DFT results

tetragonal Zr2SrBaO6 (P4/mmm, #123), under 6 GPa pressure; HSE06@PBE; theoretical energy band gap: 5.16 eV
InGa3Se4 (Cm); GLLB-SC; theoretical energy band gap: 1.43 eV
Sn2GeSi (P-4m2), at 3 GPa; HSE06; theoretical energy band gap: 0.75 eV
Sr2OCl2 (Cmmm); HSE06@PBE; theoretical energy band gap: 5.07 eV
corundum-type diindium trioxide (R-3c, #167), ε_biax = -1% in the (0001) plane; PBEsol; theoretical energy band gap: 1.23 eV; vs measured: unstrained In2O3 (corundum type, R-3c): band gap 3.0 eV (approximate)
CaCl2 (P42/mnm); HSE06@PBE; theoretical energy band gap: 6.89 eV; vs measured: CaCl2 (Pnnm): band gap 10.5 eV (single crystal, XPS and quantum yield)
trigonal Cu2SSe (P3m1, #156), uniaxially strained by +0.75% along [0001]; PBE; theoretical energy band gap: 0.00 eV
tetragonal WIn2O6 (P42/mnm, #136), ε_biax = +1% in the (001) plane; PBE; theoretical energy band gap: 1.49 eV
orthorhombic HfSiO4 (hafnium(IV) silicate) (Cmmm, #65), +1.5% [001] uniaxial strain, lateral dimensions fixed; r²SCAN+rVV10; theoretical energy band gap: 2.40 eV; vs measured: unstrained HfSiO4 (amorphous): band gap 6.0 eV
tetragonal Pb2SSe (P4/mmm, #123), uniaxially strained by +3% along [001]; HSE06@PBE; theoretical energy band gap: 0.51 eV; vs measured: unstrained PbS0.5Se0.5 (alloy, Fm-3m): band gap 0.33 eV (300 K)
GeZn2O3 (P63mc); PBE; theoretical energy band gap: 0.83 eV
BiSb3Se3Te3, isolated sheet, ΔL/L_0 = +3% along the in-plane direction orthogonal to a shortest lattice vector, other dimensions clamped; r2SCAN; theoretical energy band gap: 0.86 eV
chalcopyrite magnesium silicon nitride (I-42d, #122), +3% [110] uniaxial strain, lateral dimensions fixed; PBEsol; theoretical energy band gap: 3.36 eV; vs measured: unstrained MgSiN2 (wurtzite-type superstructure, orthorhombic, Pna21): band gap 5.6 eV (powder, X-ray absorption and emission spectroscopy)
tetragonal CuAlS2 (copper aluminium disulphide) (I-42d, #122), keeping the CuAlSe2 lattice; HSE06; theoretical energy band gap: 2.36 eV; vs measured: unstrained CuAlS2 (chalcopyrite, I-42d): band gap 3.5 eV (direct)
D022 tantalum trialuminide (I4/mmm, #139); AM05; theoretical energy band gap: 0.00 eV; vs measured: band gap 0 eV (metallic, no gap)
4H-ZnS (P63mc), +1.5% biaxial strain in the (0001) plane; LDA; theoretical energy band gap: 2.05 eV; vs measured: unstrained ZnS (4H, P63mc): band gap 3.85 eV